{"compound": "CrIrZn4", "space_group": "C2/m", "method": "PET-OMat-S (machine-learned potential)", "remark": "not the ground state", "volume [Å³/atom]": 14}
{"compound": "Mg3ZnPb2S4Se2", "space_group": "P1", "method": "r2SCAN", "volume [Å³/atom]": 26}
{"compound": "Lu2ScCuO6 (lutetium scandium copper oxide)", "space_group": "P-1", "method": "revPBE0", "calculated energy gap [eV]": 2.7}
{"compound": "C7H3F2As", "space_group": "P21/m", "method": "rVV10", "volume [Å³/atom]": 13}
{"compound": "AuRhO2 (gold rhodium oxide)", "space_group": "R-3m", "method": "HSE06", "remark": "doubtful: two programs disagree under PBEsol", "heat of formation [eV per atom]": -0.7}
{"compound": "Fe2PtNiN (iron platinum nickel nitride)", "space_group": "P4/mmm", "system": "external pressure of 15 GPa", "method": "r2SCAN", "DOS within ~0.2 eV of E_F [states/eV per atom]": 0.529, "spin polarisation in the vicinity of the Fermi level [%]": -68.58, "highest spin magnetic moment among all atomic sites [μB]": 2.767, "orbital magnetic moment μ_L of the most magnetic species [μB]": 0.042}
{"compound": "titanite-type CaGe2O5", "space_group": "C2/c", "system": "at 12 GPa", "measured": "CaGe2O5 (P1) at ambient pressure: volume 11.28 Å³/atom (diffraction)", "method": "PBEsol", "volume [Å³/atom]": 11}
{"compound": "intermetallic Co3AgAu3", "space_group": "I4mm", "method": "PBEsol", "DOS within ~0.2 eV of E_F [states/eV per atom]": 1.000, "spin polarisation in the vicinity of the Fermi level [%]": -73.78, "highest spin magnetic moment among all atomic sites [μB]": 1.788}
{"compound": "hafnium silicate", "space_group": "Cmmm", "measured": "HfSiO4 (I41/amd): highest zone-centre phonon 1022 cm⁻¹ (powder, Raman spectroscopy)", "method": "PBEsol", "remark": "without LO-TO splitting", "top zone-centre optical mode [1/cm]": 853}
{"compound": "Eu2SiN2O2", "space_group": "P-3m1", "system": "external pressure of 2 GPa", "method": "PBEsol", "volume [Å³/atom]": 15}
{"compound": "Cr3Ru7", "space_group": "C2/m", "method": "PBEsol+DMFT", "maximum long-time d-shell magnetic moment in the paramagnetic phase [μB]": 0.736, "instantaneous d-shell moment (maximum over sites) [μB]": 2.220, "quasiparticle mass enhancement 1/Z": 1.407}
{"compound": "TeSe3O8", "space_group": "Pm", "system": "+1% uniaxial strain along [010]", "method": "DD-r²SCANH", "photon energy at which the absorption coefficient reaches 10 μm⁻¹ [eV]": 5.967, "reflectivity at 589 nm [%]": 11.12, "n(589 nm)": 2.001, "imaginary refractive index (589 nm)": 0.000, "n(193 nm)": 3.097, "imaginary refractive index (193 nm)": 0.667}
{"compound": "Y5ScFe2O2 (yttrium scandium iron oxide)", "space_group": "Amm2", "system": "lattice fixed to that of Y5ScGa2O2", "method": "HSE06", "calculated energy gap [eV]": 0.0}
{"compound": "intermetallic CrRh5", "space_group": "P4/mmm", "system": "+1.2% uniaxial deformation along [100]", "method": "r2SCAN", "volume [Å³/atom]": 13}
{"compound": "intermetallic Pd2AuIn", "space_group": "P4/mmm", "method": "r²SCAN+rVV10", "volume [Å³/atom]": 16}
{"compound": "intermetallic Hf3Au", "space_group": "P4/mmm", "method": "LDA", "calculated energy gap [eV]": 0.0}